Simulation summary

When Mg (P63/mmc) is measured, the volume is 23.79 Å³/atom (diffraction). Calculations on hcp Mg (space group P63/mmc) with WC yield an atomic volume of 22.6 Å3/atom. With DFT-PBEsol, we obtain for SrMgC2O6 (space group R-3) a formation enthalpy of -2.24 eV per atom. Calculations on BaNi2P2 (space group I4/mmm) with AM05 (remark: without LO-TO splitting) yield a top zone-centre optical mode of 352 cm-1. Calculations on I6MgPb2 (space group C2/m, no. 12) with rVV10 yield a minimum optical phonon frequency ω_min at the Γ point (imaginary modes negative) of 13.40 cm-1. Calculations on Ca2MnO6Se (space group I4/m, no. 87) with DFT (r2SCAN) (remark: not the ground state) yield a net magnetization of 0.30 μ_B/atom. Calculations on Zr4SeS (space group C2/m) with DFT (r2SCAN) yield an atomic volume of 21.2 Å3/atom. With HSE06+D3(BJ), we obtain for BiI2LuO2 (space group P4mm, no. 99) a minimum optical phonon frequency ω_min at the Γ point (imaginary modes negative) of 53.35 cm-1. Calculations on V2W3N5 (space group P-6m2) with MS-PBEl (remark: doubtful: it includes the strain energy of another functional's geometry) yield a formation enthalpy of -0.44 eV per atom. With TASK, we obtain for AsLi2O4Tl (space group I-42m, no. 121) a theoretical direct gap Eg,dir of 4.629 eV. Calculations on Au8MnSc2Ti (space group I4/mmm, no. 139) with AM05 yield a density of states N(E) averaged over approximately EF ± 0.4 eV of 0.384 states/eV per atom, a spin polarisation in the vicinity of the Fermi level of 4.83 % and a maximum local spin moment of 4.151 Bohr magnetons. Calculations on Pb5Se3Te2 (space group Immm, no. 71) (P = 2 GPa) with MACE-MPA-0 (machine-learned potential) (remark: without LO-TO splitting) yield a top zone-centre optical mode of 166 cm-1. Calculations on CrW3 (space group Cmmm, no. 65) with DFT (r2SCAN) yield a formation enthalpy of 0.14 eV per atom. With DFT (r2SCAN), we obtain for CuSi2Zr (space group P4/nmm, no. 129) (at the lattice parameters of ZrCuGe2) a density of states N(E) averaged over approximately EF ± 0.2 eV of 0.400 states/eV per atom. With rVV10, we obtain for Pb2S3Se3Ti (space group P3m1, no. 156) (at the lattice parameters of Sn2TiS3Se3) a minimum optical phonon frequency ω_min at the Γ point (imaginary modes negative) of 12.27 cm-1. Experiment gives unstrained NbCr2 (Fd-3m) a density of 7.76 g/cm³. With DFT (r2SCAN), we obtain for C15 NbCr2 (space group Fd-3m) (+0.5% biaxial strain in the (001) plane) a ρ of 7.889 g/cm^3, a nearest-neighbor distance averaged over all atoms of 2.579 Å, a distance from chromium to the closest atom in its first coordination shell of 2.442 Å, a largest Cr–ligand distance in the first coordination shell of 2.457 Å and a lattice strain perpendicular to the (001) planes of -0.686 %. Calculations on AlAuS2 (space group R-3m, no. 166) with r2SCAN+rVV10 yield an electron effective mass m* of 0.31 m0.